{"compound": "B1 sodium fluoride", "system": "-1% strain applied along the [111] axis", "method": "PBEsol", "unit cell dimension a [angstrom]": 4.639, "mass per unit volume [g/cm³]": 2.794, "mean nearest-neighbour distance [angstrom]": 2.319, "d_min(Na–first shell) [angstrom]": 2.319, "largest Na–ligand distance in the first coordination shell [angstrom]": 2.319, "mean strain normal to the load axis [%]": 0.275, "measured": "unstrained NaF (Fm-3m): a = 4.62 Å (298 K); unstrained NaF (cubic, Fm-3m): density 2.79 g/cm³ (single crystal, 298 K)"}
{"compound": "delafossite ScCuO2", "space_group": "R-3m", "method": "PBEsol", "unit cell dimension a [angstrom]": 3.199, "unit-cell parameter c [angstrom]": 16.96, "mass per unit volume [g/cm³]": 4.657, "mean nearest-neighbour distance [angstrom]": 1.888, "measured": "a = 3.216, c = 17.089 Å (diffraction)"}
{"compound": "β-cristobalite silica", "space_group": "I-42d", "system": "+2% strain applied along the [001] axis", "method": "PBEsol", "unit cell dimension a [angstrom]": 4.970, "unit-cell parameter c [angstrom]": 7.500, "mass per unit volume [g/cm³]": 2.155, "mean nearest-neighbour distance [angstrom]": 1.622, "d_min(O–first shell) [angstrom]": 1.622, "largest O–ligand distance in the first coordination shell [angstrom]": 1.622, "measured": "unstrained SiO2 (phase not stated): density 2.65 g/cm³ (crystalline); unstrained SiO2 (β-cristobalite, I-42d): a = 5.07, c = 7.17 Å"}
{"compound": "SnSi3", "space_group": "P3m1", "method": "r2SCAN", "unit cell dimension a [angstrom]": 4.025, "unit-cell parameter c [angstrom]": 6.687, "mass per unit volume [g/cm³]": 3.592, "mean nearest-neighbour distance [angstrom]": 2.421, "d_min(Si–first shell) [angstrom]": 2.362, "largest Si–ligand distance in the first coordination shell [angstrom]": 2.606}
{"compound": "Al2InP2As", "space_group": "I-4m2", "method": "PBEsol", "unit cell dimension a [angstrom]": 4.010, "unit-cell parameter c [angstrom]": 17.02, "mass per unit volume [g/cm³]": 3.709, "mean nearest-neighbour distance [angstrom]": 2.422, "d_min(P–first shell) [angstrom]": 2.387, "largest P–ligand distance in the first coordination shell [angstrom]": 2.529}
{"compound": "wurtzite cadmium sulphide", "space_group": "P63mc", "system": "under biaxial strain of +0.5% in the (0001) plane", "method": "PBEsol", "unit cell dimension a [angstrom]": 4.150, "unit-cell parameter c [angstrom]": 6.689, "mass per unit volume [g/cm³]": 4.808, "mean nearest-neighbour distance [angstrom]": 2.530, "d_min(Cd–first shell) [angstrom]": 2.530, "largest Cd–ligand distance in the first coordination shell [angstrom]": 2.533, "measured": "unstrained CdS (hexagonal, P63mc): a = 4.136, c = 6.713 Å, density 4.8 g/cm³"}
{"compound": "antifluorite sodium telluride", "system": "at a pressure of 3 GPa", "method": "PBEsol", "unit cell dimension a [angstrom]": 6.966, "mass per unit volume [g/cm³]": 3.411, "mean nearest-neighbour distance [angstrom]": 3.016, "d_min(Na–first shell) [angstrom]": 3.016, "largest Na–ligand distance in the first coordination shell [angstrom]": 3.016, "relative volume variation [%]": -10.83, "measured": "Na2Te (Fm-3m) at ambient pressure: density 2.9 g/cm³; Na2Te (antifluorite, Fm-3m) at ambient pressure: a = 7.329 Å"}
{"compound": "CsCl-type AgLi", "space_group": "Pm-3m", "method": "PBEsol", "unit cell dimension a [angstrom]": 3.110, "mass per unit volume [g/cm³]": 6.340, "mean nearest-neighbour distance [angstrom]": 2.693, "measured": "a = 3.17 Å (β, CsCl type, 298 K), density 5.99 g/cm³ (CsCl type)"}
{"compound": "Rb", "space_group": "Im-3m", "system": "at 2 GPa", "method": "PBEsol", "unit cell dimension a [angstrom]": 4.946, "mass per unit volume [g/cm³]": 2.345, "mean nearest-neighbour distance [angstrom]": 4.284, "d_min(Rb–first shell) [angstrom]": 4.284, "largest Rb–ligand distance in the first coordination shell [angstrom]": 4.284, "relative volume variation [%]": -29.96, "measured": "Rb (bc cubic, Im-3m) at ambient pressure: density 1.53 g/cm³ (293 K); Rb (bcc, A2, Im-3m) at ambient pressure: a = 5.7 Å (273 K)"}
{"compound": "ZnBa", "space_group": "Pm-3m", "method": "r2SCAN", "unit cell dimension a [angstrom]": 4.080, "mass per unit volume [g/cm³]": 4.955, "mean nearest-neighbour distance [angstrom]": 3.534, "measured": "a = 4.09 Å (CsCl type)"}
{"compound": "Ti2AlC MAX phase", "space_group": "P63/mmc", "system": "+0.75% biaxial strain in the (0001) plane", "method": "PBEsol", "unit cell dimension a [angstrom]": 3.061, "unit-cell parameter c [angstrom]": 13.59, "mass per unit volume [g/cm³]": 4.058, "mean nearest-neighbour distance [angstrom]": 2.292, "d_min(Al–first shell) [angstrom]": 2.876, "largest Al–ligand distance in the first coordination shell [angstrom]": 3.061, "measured": "unstrained Ti2AlC (P63/mmc): a = 3.056, c = 13.623 Å, density 4.11 g/cm³"}
{"compound": "InScN2", "space_group": "P-4m2", "system": "under biaxial strain of -2% in the (001) plane", "method": "PBEsol", "unit cell dimension a [angstrom]": 3.424, "unit-cell parameter c [angstrom]": 4.971, "mass per unit volume [g/cm³]": 5.350, "mean nearest-neighbour distance [angstrom]": 2.098, "d_min(In–first shell) [angstrom]": 2.152, "largest In–ligand distance in the first coordination shell [angstrom]": 2.152}
{"compound": "TiP-type ZrAs", "space_group": "P63/mmc", "system": "+2% biaxial strain in the (0001) plane", "method": "PBEsol", "unit cell dimension a [angstrom]": 3.857, "unit-cell parameter c [angstrom]": 12.60, "mass per unit volume [g/cm³]": 6.801, "mean nearest-neighbour distance [angstrom]": 2.696, "d_min(Zr–first shell) [angstrom]": 2.663, "largest Zr–ligand distance in the first coordination shell [angstrom]": 2.795, "measured": "unstrained ZrAs (hexagonal, P63/mmc): a = 3.8, c = 12.87 Å"}
{"compound": "O3-RhNaO2", "space_group": "R-3m", "method": "PBEsol", "unit cell dimension a [angstrom]": 3.121, "unit-cell parameter c [angstrom]": 15.23, "mass per unit volume [g/cm³]": 6.125, "mean nearest-neighbour distance [angstrom]": 2.137, "measured": "a = 3.097, c = 15.527 Å (diffraction)"}
{"compound": "Ni2YP2", "space_group": "I4/mmm", "method": "PBEsol", "unit cell dimension a [angstrom]": 3.829, "unit-cell parameter c [angstrom]": 9.306, "mass per unit volume [g/cm³]": 6.531, "mean nearest-neighbour distance [angstrom]": 2.385, "measured": "a = 3.859, c = 9.332 Å (powder)"}
{"compound": "alpha-tin", "space_group": "Fd-3m", "method": "PBEsol", "unit cell dimension a [angstrom]": 6.538, "mass per unit volume [g/cm³]": 5.642, "mean nearest-neighbour distance [angstrom]": 2.831, "mean bond length at the Sn site for 4-fold coordination [angstrom]": 2.831, "measured": "a = 6.489 Å (gray, 298 K), density 5.8 g/cm³ (grey, cubic, 298 K)"}
{"compound": "cubic perovskite potassium magnesium hydride", "method": "PBEsol", "unit cell dimension a [angstrom]": 3.968, "mass per unit volume [g/cm³]": 1.765, "mean nearest-neighbour distance [angstrom]": 2.148, "d_min(Mg–first shell) [angstrom]": 1.984, "largest Mg–ligand distance in the first coordination shell [angstrom]": 1.984, "measured": "a = 4.025 Å (diffraction)"}
{"compound": "zinc blende boron phosphide", "space_group": "F-43m", "system": "under biaxial strain of -4.5% in the (111) plane", "method": "PBEsol", "unit cell dimension a [angstrom]": 4.405, "mass per unit volume [g/cm³]": 3.254, "mean nearest-neighbour distance [angstrom]": 1.894, "d_min(P–first shell) [angstrom]": 1.894, "largest P–ligand distance in the first coordination shell [angstrom]": 1.948, "lattice strain perpendicular to the (111) planes [%]": 1.085, "measured": "unstrained BP (cubic, F-43m): a = 4.54 Å, density 2.97 g/cm³ (theoretical density)"}
{"compound": "cubic perovskite rubidium magnesium fluoride", "space_group": "Pm-3m", "method": "PBEsol", "unit cell dimension a [angstrom]": 4.063, "mass per unit volume [g/cm³]": 4.129, "mean nearest-neighbour distance [angstrom]": 2.200}
{"compound": "B2 ruthenium aluminide", "space_group": "Pm-3m", "system": "at a pressure of 3 GPa", "method": "PBEsol", "unit cell dimension a [angstrom]": 2.962, "mass per unit volume [g/cm³]": 8.180, "mean nearest-neighbour distance [angstrom]": 2.565, "d_min(Al–first shell) [angstrom]": 2.565, "largest Al–ligand distance in the first coordination shell [angstrom]": 2.565, "relative volume variation [%]": -1.310, "measured": "RuAl (Pm-3m) at ambient pressure: a = 2.992 Å (diffraction); RuAl (B2, Pm-3m) at ambient pressure: density 7.95 g/cm³"}
{"compound": "B1 quicklime", "system": "at a pressure of 16 GPa", "method": "PBEsol", "unit cell dimension a [angstrom]": 4.598, "mass per unit volume [g/cm³]": 3.831, "mean nearest-neighbour distance [angstrom]": 2.299, "d_min(O–first shell) [angstrom]": 2.299, "largest O–ligand distance in the first coordination shell [angstrom]": 2.299, "relative volume variation [%]": -10.31, "measured": "CaO (Fm-3m) at ambient pressure: density 3.35 g/cm³ (theoretical (fully dense)); CaO (fcc, Fm-3m) at ambient pressure: a = 4.811 Å (298 K)"}
{"compound": "B1 sodium bromide", "method": "PBEsol", "unit cell dimension a [angstrom]": 5.915, "mass per unit volume [g/cm³]": 3.302, "mean nearest-neighbour distance [angstrom]": 2.958, "mean bond length at the Br site for 6-fold coordination [angstrom]": 2.958, "measured": "a = 5.9 Å (fcc, 0 K, extrapolated from room temperature to static limit, zero-point motion removed), density 3.2 g/cm³ (NaCl structure)"}
{"compound": "Sc2InN3", "space_group": "I4/mmm", "system": "+2.4% uniaxial strain along [001]", "method": "PBEsol", "unit cell dimension a [angstrom]": 3.178, "unit-cell parameter c [angstrom]": 13.99, "mass per unit volume [g/cm³]": 5.799, "mean nearest-neighbour distance [angstrom]": 2.232, "d_min(Sc–first shell) [angstrom]": 2.225, "largest Sc–ligand distance in the first coordination shell [angstrom]": 2.362}
{"compound": "zinc-blende AlP", "space_group": "F-43m", "method": "PBEsol", "unit cell dimension a [angstrom]": 5.467, "mass per unit volume [g/cm³]": 2.355, "mean nearest-neighbour distance [angstrom]": 2.367, "measured": "a = 5.451 Å (cubic), density 2.4 g/cm³ (cubic, 300 K)"}
{"compound": "pyrite iron(II) disulfide", "space_group": "Pa-3", "system": "at a pressure of 15 GPa", "method": "PBEsol", "unit cell dimension a [angstrom]": 5.206, "mass per unit volume [g/cm³]": 5.647, "mean nearest-neighbour distance [angstrom]": 2.146, "d_min(Fe–first shell) [angstrom]": 2.170, "largest Fe–ligand distance in the first coordination shell [angstrom]": 2.170, "relative volume variation [%]": -6.716, "measured": "FeS2 (C2 (pyrite type), Pa-3) at ambient pressure: a = 5.42 Å (diffraction); FeS2 (pyrite, Pa-3) at ambient pressure: density 5 g/cm³"}
{"compound": "Ba", "space_group": "Im-3m", "system": "at 3 GPa", "method": "PBEsol", "unit cell dimension a [angstrom]": 4.510, "mass per unit volume [g/cm³]": 4.971, "mean nearest-neighbour distance [angstrom]": 3.906, "d_min(Ba–first shell) [angstrom]": 3.906, "largest Ba–ligand distance in the first coordination shell [angstrom]": 3.906, "relative volume variation [%]": -21.15, "measured": "Ba (Im-3m) at ambient pressure: density 3.6 g/cm³ (298 K, from structural data); Ba (cI2, Im-3m) at ambient pressure: a = 5.025 Å"}
{"compound": "CdBeSSe", "space_group": "P3m1", "system": "under biaxial strain of -1.2% in the (0001) plane", "method": "PBEsol", "unit cell dimension a [angstrom]": 3.752, "unit-cell parameter c [angstrom]": 6.622, "mass per unit volume [g/cm³]": 4.780, "mean nearest-neighbour distance [angstrom]": 2.277, "d_min(Be–first shell) [angstrom]": 2.193, "largest Be–ligand distance in the first coordination shell [angstrom]": 2.246}
{"compound": "Mo3WN4", "space_group": "P-6m2", "method": "PBEsol", "unit cell dimension a [angstrom]": 2.835, "unit-cell parameter c [angstrom]": 11.34, "mass per unit volume [g/cm³]": 11.11, "mean nearest-neighbour distance [angstrom]": 2.141}
{"compound": "θ-TaN", "space_group": "P-6m2", "system": "at 6 GPa", "method": "r2SCAN", "unit cell dimension a [angstrom]": 2.919, "unit-cell parameter c [angstrom]": 2.871, "mass per unit volume [g/cm³]": 15.28, "mean nearest-neighbour distance [angstrom]": 2.214, "d_min(Ta–first shell) [angstrom]": 2.214, "largest Ta–ligand distance in the first coordination shell [angstrom]": 2.214, "measured": "TaN (phase not stated) at ambient pressure: density 13.7 g/cm³ (bulk); TaN (δ, WC type, P-6m2) at ambient pressure: a = 2.925, c = 2.876 Å (N-deficient, TaN0.80-TaN0.90)"}
{"compound": "Al2GaNP2", "space_group": "P3m1", "system": "under biaxial strain of -1.5% in the (0001) plane", "method": "r2SCAN", "unit cell dimension a [angstrom]": 3.552, "unit-cell parameter c [angstrom]": 9.070, "mass per unit volume [g/cm³]": 3.344, "mean nearest-neighbour distance [angstrom]": 2.141, "d_min(P–first shell) [angstrom]": 2.262, "largest P–ligand distance in the first coordination shell [angstrom]": 2.351}
{"compound": "tetragonal PTO", "space_group": "P4mm", "system": "at a pressure of 10 GPa", "method": "PBEsol", "unit cell dimension a [angstrom]": 3.850, "unit-cell parameter c [angstrom]": 3.905, "mass per unit volume [g/cm³]": 8.697, "mean nearest-neighbour distance [angstrom]": 2.019, "d_min(Pb–first shell) [angstrom]": 2.575, "largest Pb–ligand distance in the first coordination shell [angstrom]": 2.729, "measured": "PbTiO3 (P4mm) at ambient pressure: density 7.9 g/cm³ (single crystal); PbTiO3 (tetragonal perovskite, P4mm) at ambient pressure: a = 3.899, c = 4.153 Å (298 K)"}
{"compound": "Cu", "space_group": "Fm-3m", "system": "at 3 GPa", "method": "PBEsol", "unit cell dimension a [angstrom]": 3.548, "mass per unit volume [g/cm³]": 9.454, "mean nearest-neighbour distance [angstrom]": 2.508, "d_min(Cu–first shell) [angstrom]": 2.508, "largest Cu–ligand distance in the first coordination shell [angstrom]": 2.508, "relative volume variation [%]": -1.730, "measured": "Cu (Fm-3m) at ambient pressure: density 8960 kg/m³ (at STP); Cu (cubic, Fm-3m) at ambient pressure: a = 3.61 Å"}